Calculated properties

At the hybrid DFT (HSE06) level, Sm2O2Te (I4/mmm) (remark: 4f levels left out) shows a theoretical minimum direct band gap of 2.97 eV.
According to hybrid DFT (HSE06), K2MgSiO4 (Pca21) has a theoretical minimum direct band gap of 5.81 eV, a density of 2.75 g/cm^3 and an energy relative to the most stable decomposition products of -22 meV per atom.
According to hybrid DFT (HSE06), Cu3ErSe3 (P-31m, #162) (remark: 4f levels left out) has a theoretical minimum direct band gap of 2.01 eV.
At the r2SCAN+rVV10 level, Ag(SeO3)Cl (P-1) shows a theoretical minimum direct band gap of 0.84 eV.
According to hybrid DFT (HSE06), AgIn3Sb2Te2 (P-4m2) has a theoretical minimum direct band gap of 0.41 eV, a theoretical energy gap including spin-orbit interaction of 0.18 eV, a density of 5.69 g/cm^3 and an energy relative to the most stable decomposition products of 7 meV per atom.
According to r2SCAN+rVV10, CuNaS2 (P2_1/c, #14) has a theoretical minimum direct band gap of 1.26 eV.
At the hybrid DFT (HSE06) level, InBiS2 (P2_1/c, #14) shows a theoretical minimum direct band gap of 1.45 eV, a density of 5.87 g/cm^3 and an energy relative to the most stable decomposition products of 112 meV per atom.
At the DFT (r2SCAN) level, Na3BN2 (P2_1/c, #14) shows a theoretical minimum direct band gap of 2.34 eV.
At the hybrid DFT (HSE06) level, Ti2ZrSr3O9 (C2/m, #12) shows a theoretical minimum direct band gap of 3.58 eV, a theoretical energy gap including spin-orbit interaction of 3.58 eV, a density of 5.26 g/cm^3 and an energy relative to the most stable decomposition products of 16 meV per atom.
At the hybrid DFT (HSE06) level, Sn2Zn2AsP3 (C2, #5) shows a theoretical minimum direct band gap of 1.46 eV.
According to hybrid DFT (HSE06), Ga6La4O15 (Ima2, #46) has a theoretical minimum direct band gap of 4.76 eV, a theoretical energy gap including spin-orbit interaction of 4.74 eV, a density of 5.95 g/cm^3 and an energy relative to the most stable decomposition products of 8 meV per atom.
In experiments on Li2MgGeO4 (orthorhombic Pmn2_1, Pmn21), the band gap is 5.47 eV (powder, 300 K, diffuse reflectance spectroscopy). According to hybrid DFT (HSE06), lithium magnesium germanate (Li2MgGeO4) (Pc, #7) has a theoretical minimum direct band gap of 5.87 eV and a theoretical energy gap including spin-orbit interaction of 5.87 eV.
At the hybrid DFT (HSE06) level, zircon terbium orthovanadate (remark: 4f levels left out) shows a theoretical minimum direct band gap of 4.49 eV and a theoretical energy gap including spin-orbit interaction of 4.49 eV.
At the hybrid DFT (HSE06) level, MgBaO2 (Pnma, #62) shows a theoretical minimum direct band gap of 4.43 eV.
In experiments on LaRhO3 (Pnma), the band gap is 1.6 eV. At the r2SCAN+rVV10 level, perovskite lanthanum rhodium oxide shows a theoretical minimum direct band gap of 0.86 eV.
In the lab, HgS (P3121) shows a band gap of 2.1 eV (red form). At the hybrid DFT (HSE06) level, mercuric sulfide (HgS) (P6_3mc, #186) shows a theoretical minimum direct band gap of 0.40 eV.